DFT results

[r2SCAN+U, with Eu²⁺ and U = 5 eV] cubic EuHfO3: position of the lowest unoccupied 4f level (r2SCAN+U) = 12.2 eV, r2SCAN+U energy of the highest occupied 4f state = 1.3 eV
[DD-r2SCANH] monoclinic NaSi (sodium silicide) (C2/c): DD-r2SCANH minimum direct gap minus fundamental gap = 0.12 eV
[r2SCAN] cubic Ca2RuH6 (calcium ruthenium hydride) (Fm-3m): enthalpy of formation = -0.71 eV per atom
[PBE] orthorhombic CsGaCl4 (cesium gallium chloride) (Ccce): calculated band gap E_g = 4.46 eV
[r2SCAN] orthorhombic GdRuB2 (gadolinium ruthenium boride) (Pnma): largest atom-resolved magnetic moment = 6.98 μB, J_s = 1.53 T, abs((N_↑ − N_↓)/(N_↑ + N_↓)) at E_F = 15 %, ferromagnetic stabilization energy relative to the lowest competing magnetic order = 17 meV per magnetic atom
[r2SCAN+rVV10] tetragonal CdFeIn2Cl4 (cadmium iron indium chloride) (I-4): density ρ = 4.49 g cm⁻³, E_hull (compound itself excluded from the hull) = 236 meV per atom, energy of cohesion = 2.91 eV per atom
[HSE06] tetragonal Li2ZnHfO4 (lithium zinc hafnium oxide) (I-4): magnetic moment = 0.00 μ_B/atom
[r2SCAN] orthorhombic MgFeB4 (magnesium iron boride) (Pbam): density ρ = 4.04 g cm⁻³, energy of cohesion = 5.40 eV per atom, DOS at the Fermi level = 0.014 per eV per atom
[r2SCAN] tetragonal HgCdS2 (mercury cadmium sulfide) (P-4m2): density ρ = 6.07 g cm⁻³, E_hull (compound itself excluded from the hull) = 15 meV per atom
[r2SCAN] orthorhombic PbReO4Cl (Pmn21): enthalpy of formation = -1.68 eV per atom
[r2SCAN+rVV10] Rb3W2I9 (R3m): density ρ = 5.42 g cm⁻³, E_hull (compound itself excluded from the hull) = 61 meV per atom, energy of cohesion = 3.09 eV per atom
[r2SCAN+U] CsCoMoCl6 (F-43m): magnetic moment = 0.67 μ_B/atom
[r2SCAN+rVV10] hexagonal BaCrSe3 (barium chromium selenide) (P63/mmc): density ρ = 5.73 g cm⁻³, E_hull (compound itself excluded from the hull) = 62 meV per atom, energy of cohesion = 4.15 eV per atom, DOS at the Fermi level = 0.92 per eV per atom
[r2SCAN] orthorhombic Sr2Mn2CuP2N (Immm): ferromagnetic stabilization energy relative to the lowest competing magnetic order = -501 meV per magnetic atom
[PBE] HfPd2 (I4/mmm): shear modulus of elasticity = 39 GPa, Young's modulus (Y) = 108 GPa
[r2SCAN+rVV10] triclinic EuB2OF6 (P1): cell volume per atom = 10.9 A^3/atom
[PBE] trigonal BaInIO6 (P312): cell volume per atom = 16.7 A^3/atom
[r2SCAN] hexagonal Na6CoO4 (sodium cobalt oxide) (P63mc): cell volume per atom = 13.0 A^3/atom
[r2SCAN+U] triclinic CsBiCoO4 (cesium bismuth cobalt oxide) (P1): enthalpy of formation = -1.18 eV per atom
[HSE06] monoclinic Cs2ScGaS4 (cesium scandium gallium sulfide) (C2): enthalpy of formation = -1.50 eV per atom
[r2SCAN] HgZn3 (R-3m): enthalpy of formation = 0.13 eV per atom
[HSE06] tetragonal RbCo2O4 (rubidium cobalt oxide) (I-4): magnetic moment = 0.14 μ_B/atom
[r2SCAN] MgVO3 (R3c): density ρ = 4.17 g cm⁻³, energy of cohesion = 5.74 eV per atom, DOS at the Fermi level = 0.239 per eV per atom
[r2SCAN+U] orthorhombic BaNiO2 (barium nickel oxide) (Pmmm): magnetic moment = 0.00 μ_B/atom
[PBE] monoclinic Li4BO2I3 (Cm): calculated E_g^dir = 4.11 eV
[a learned potential, on a structure that the potential relaxed and DFT didn't] monoclinic Li3BO3 (Cm): volume after relaxation with a machine-learning interatomic potential instead of DFT = 8.80 A^3/atom, E_f (MLIP energy and geometry, not DFT-relaxed) = -2.494 eV per atom, MLIP energy above competing phases (MLIP-relaxed structure, no DFT relaxation) = 45 meV per atom [measured: Li3BO3 (P21/c): volume = 8.74 Å³/atom (diffraction)]
[r2SCAN] RuOF (Pmn21): magnetic moment = 0.00 μ_B/atom
[r2SCAN] orthorhombic SrCu3O4 (strontium copper oxide) (Cmmm): largest atom-resolved magnetic moment = 0.57 μB, J_s = 0.00 T
[r2SCAN] orthorhombic intermetallic YbMgSn (Pnma): bulk elastic modulus = 47 GPa
[r2SCAN] cubic RbAgTa2O6 (rubidium silver tantalum oxide) (Fm-3m): calculated E_g^dir = 2.50 eV
[r2SCAN] monoclinic Sr2Fe3As4 (strontium iron arsenide) (P2/c): calculated band gap E_g = 0.00 eV
[r2SCAN+rVV10] monoclinic CsFeSe2 (cesium iron selenide) (C2/c): enthalpy of formation = -0.97 eV per atom